compound; space group; system; expt.; method; remark; result
SiO₂; P6₃22, hexagonal; at 4 GPa; -; MACE-MPA-0 (machine-learned potential); -; lowest zone-center optical phonon frequency (negative if imaginary) -55.52 cm^-1
SnReS₃Te; P3m1, trigonal; -; -; PET-OMat-S (machine-learned potential); doubtful: it includes the strain energy of another functional's geometry; formation energy per atom -0.1 eV atom⁻¹
YZn; R-3m; -; YZn (Pm-3m): volume 22.56 Å³/atom (diffraction); r²SCAN; -; volume 25 Å3/atom
ordered InSe₀.₅S₀.₅; P6̄m2, hexagonal; (0001) biaxial strain, ε = -0.8%; -; PBE+D3(BJ); -; "harmonic average of the effective mass of holes over crystal directions 0.214 m_e; E_strain 1.222 meV/atom; average in-plane stress (tensile positive) -0.689 GPa"
ordered Sn₀.₁₂₅Si₀.₈₇₅C; P3m1, trigonal; -; -; PET-OMAD-S (machine-learned potential); -; bulk modulus K 200 GPa
CaPd₂As₂; I4/mmm, tetragonal; -; -; SevenNet-l3i5 (machine-learned potential); -; volume 19 Å3/atom
Sn₂PbSiO₈; C2, monoclinic; -; -; MACE-MPA-0+D3(BJ) (machine-learned potential); without LO-TO splitting; top zone-centre optical mode 858 cm^-1
tetragonal PdO; -; -; highest zone-centre phonon 651 cm⁻¹ (single crystal, polarized Raman scattering); AM05; without LO-TO splitting; top zone-centre optical mode 594 cm^-1
epsilon-CoSi; -; under biaxial strain of +1% in the (001) plane, other dimensions fixed; unstrained CoSi (B20 cubic, P213): highest zone-centre phonon 423.4 cm⁻¹ (single crystal, 40 K, inelastic neutron scattering); GFN1-xTB (tight binding); without LO-TO splitting; top zone-centre optical mode 394 cm^-1
Ni₂Cu₅; C2/m, monoclinic; (001) biaxial strain, ε = +3.6%; -; EAM (force field); -; "E_strain 14.30 meV/atom; average in-plane stress (tensile positive) 4.698 GPa"
Pb2FeTaO6; P4/mmm; +5.4% shear strain between [110] and [001]; unstrained Pb2FeTaO6 (alloy, R3m): ordered moment 3.08 μB (for Fe, 10 K, neutron powder diffraction); LDA; not the ground state; "D(E) averaged from about 0.2 eV below to about 0.2 eV above E_F 0.311 states/eV per atom; spin polarisation in the vicinity of the Fermi level -52.67 %; largest local magnetic moment (spin contribution) 2.762 Bohr magnetons"
half-Heusler NbRuSb; F-43m; -; -; GW (G0W0 from PBE); -; computed min. direct gap 1.729 eV